Ga2NP (P3m1) was studied in PET-OMat-S (machine-learned potential), where its volume equals 16.1 Å³/atom. Within DFT-PBEsol, hcp Er (remark: not the ground state) is found to have a volume of 30.7 Å³/atom. Experiment gives Er (P63/mmc) a volume of 30.50 Å³/atom (43 K, diffraction). ordered MoS0.5Se1.5 (P-3m1, No. 164) (biaxially strained by +0.75% in the (0001) plane) was studied in r²SCAN+D3(BJ), where its volume equals 20.0 Å³/atom. Li2Mn5Si4O14 (P1, No. 1) was studied in PBE+U, where its volume equals 11.9 Å³/atom. ordered Ba0.5Sr0.5TiO3 (Fm-3m, No. 225) (+0.75% [111] uniaxial strain) was studied in DFT-PBEsol, where its volume equals 12.3 Å³/atom. Zr3Si3N8 (R3, No. 146) was studied in PET-OMat-S+D3(BJ) (machine-learned potential), where its volume equals 11.7 Å³/atom. Within DFT-PBEsol, MoRh3 (Pm-3m, No. 221) is found to have a volume of 13.8 Å³/atom. Experiment gives MoRh3 (P63/mmc) a volume of 14.02 Å³/atom (diffraction). ordered In0.6Al0.4P (I-4m2, No. 119) (biaxially strained by +1% in the (001) plane) was studied in PET-OMat-S (machine-learned potential), where its volume equals 24.2 Å³/atom. Within DFT-PBEsol, PdNiSi2 (P4mm, No. 99) (P = 3 GPa) is found to have a volume of 12.5 Å³/atom. hexagonal Na3Bi (P63/mmc) was studied in DFT-PBE, where its volume equals 30.1 Å³/atom. ordered Ca0.5Sr0.5TiO3 (P4/mmm, No. 123) (P = 1.5 GPa) was studied in rigid-ion Morse (force field), where its volume equals 11.6 Å³/atom. Ag2Hg3Cl4Br (R3m, No. 160) was studied in DFT-PBE, where its volume equals 35.1 Å³/atom. In3TeSeS (Cm, No. 8) (biaxially strained by +2% in the (100) plane) was studied in PBE+D3(BJ), where its volume equals 31.6 Å³/atom. Within DFT-PBE, Mg2GeSiN4 (Pc) (-0.75% uniaxial strain along [010]) is found to have a volume of 11.4 Å³/atom. Tl2InSbS4 (I-42m, No. 121) was studied in PET-OMAD-S (machine-learned potential), where its volume equals 26.9 Å³/atom. Within DFT-PBEsol, PdPtAsI (P3m1, No. 156) is found to have a volume of 20.4 Å³/atom. IrPtSi2 (P2_1/m, No. 11) (biaxially strained by -1% in the (010) plane) was studied in MACE-MPA-0 (machine-learned potential), where its volume equals 14.7 Å³/atom. Within DFT-PBEsol, Ni2HgSn (P-3m1) is found to have a volume of 16.8 Å³/atom. Within DFT-PBE, LuPt2Si2 (I4/mmm, No. 139) is found to have a volume of 17.1 Å³/atom. As measured, it has a volume of 16.67 Å³/atom (diffraction). Nb3Al5 (Pmmm, No. 47) was studied in MACE-MPA-0 (machine-learned potential), where its volume equals 16.4 Å³/atom. AlB2-type MgB2 (P6/mmm, No. 191) (P = 9 GPa) was studied in PW91, where its volume equals 9.1 Å³/atom. Experimentally, MgB2 (P6/mmm) at ambient pressure has a volume of 9.68 Å³/atom (diffraction). ordered AlSb0.25P0.25As0.5 (Pm, No. 6) was studied in PET-MAD-S 1.6 (machine-learned potential), where its volume equals 23.9 Å³/atom. KLaZr2O6 (I-42m, No. 121) (biaxially strained by -1.2% in the (001) plane) was studied in DFT-PBEsol, where its volume equals 13.5 Å³/atom. TaW3 (Pm-3n, No. 223) (biaxially strained by -1% in the (110) plane) was studied in DFT-PBEsol, where its volume equals 16.3 Å³/atom.